base-centered orthorhombic (BCO) TiNi, -1% equibiaxial strain in (001)
functional: r²SCAN
mean atomic volume: 13.4 Å³ per atom
measured: unstrained TiNi (P21/m): volume 13.69 Å³/atom (diffraction)

InHfTaC [P3̄m1]
functional: rev-vdW-DF2
mean atomic volume: 16.5 Å³ per atom

CrNb₆ [C2/m], -0.5% uniaxial deformation along [100]
functional: GGA-PBEsol
mean atomic volume: 16.6 Å³ per atom

Al₂InMn [I4/mmm]
functional: HSE
remark: doubtful
mean atomic volume: 18.3 Å³ per atom

B19 WIr [Pmma]
functional: HSE
mean atomic volume: 14.7 Å³ per atom
measured: volume 14.78 Å³/atom (diffraction)

hcp Au
functional: HSEsol
mean atomic volume: 17.0 Å³ per atom
measured: volume 17.77 Å³/atom (diffraction)

Zn₅HgCdSe₇ [R3m]
functional: r²SCAN+D4
mean atomic volume: 24.2 Å³ per atom

Pb₄CaSe₄S [I4/m]
functional: GGA-PBEsol
mean atomic volume: 27.4 Å³ per atom